First-principles data

## Sn3CdO4, atomically thin sheet, in the MgSn3O4 lattice
r2SCAN results
remark: doubtful
ionization energy: 5.67 eV

## HgSnS2 in P4mm
LDA results
mean Fermi velocity: 7.828 10⁵ m/s

## Co3RuSi4 in R3, under uniaxial strain of -4.5% in the [1-100] direction
WC results
remark: doubtful: differences from other cells or methods may come from unequal k-meshes, smearings or other settings
density of states within about 0.2 eV of the Fermi level: 0.646 states/eV per atom
spin polarisation near the Fermi level: -15.66 %
largest spin moment on one atom: 0.176 μB

## NiCrAs in P-62m
revPBE results
density of states within about 0.2 eV of the Fermi level: 0.356 states/eV per atom
spin polarisation near the Fermi level: 12.50 %
largest spin moment on one atom: 3.389 μB
measured: ordered moment 1.25 μB (powder, for Cr, neutron diffraction)

## GaCaLi in P-6m2
PET-OMat-S (machine-learned potential) results
volume: 23.5 Å³/atom

## ordered WS0.5Se1.5, atomically thin sheet, +2% in-plane uniaxial strain perpendicular to the shortest lattice vector
PBE results
remark: doubtful
electron affinity: 3.61 eV

## GeV4C4Sn in Imm2
PBEsol results
formation energy: 0.46 eV/atom

## AlBP2 in P-4m2
PBE results
shear modulus (Hill average): 75.73 GPa
Young's modulus (Hill average): 184.7 GPa
elastic constant C11: 216.1 GPa
elastic constant C12: 29.19 GPa
elastic constant C13: 68.52 GPa

## hexagonal YH3O3
HSEsol results
calculated band gap: 5.34 eV

## AgNb in R-3m
PBEsol results
volume: 17.1 Å³/atom

## ordered Al0.2Ga0.8P0.6As0.4 in R3m
PET-OMat-S (machine-learned potential) results
volume: 22.0 Å³/atom

## WTeO6 in Fm-3m
LDA results
calculated band gap: 1.55 eV

## ordered GeS0.2Te0.8 in Cm, (001) biaxial strain, ε = -1.2%
r2SCAN results
lattice constant a: 7.650 Å
lattice constant b: 4.071 Å
lattice constant c: 16.95 Å
density: 5.725 g/cm³
mean distance to the nearest neighbour: 2.705 Å
shortest distance from Te to its first shell of neighbours: 2.796 Å

## Al4AgNiIr2 in Cmmm
PBEsol results
density of states within about 0.2 eV of the Fermi level: 0.321 states/eV per atom

## ordered ZnSn0.5Ge0.5N2 in Pc, under uniaxial strain of -0.75% in the [001] direction
PBE results
remark: doubtful: the differences between the cells may be largely numerical noise or rounding
mean electron effective mass: 0.10 m_e

## ReK2Cl3Br3 in R3m
MACE-MPA-0 (machine-learned potential) results
lowest optical phonon at the zone centre (negative if imaginary): -28.04 cm⁻¹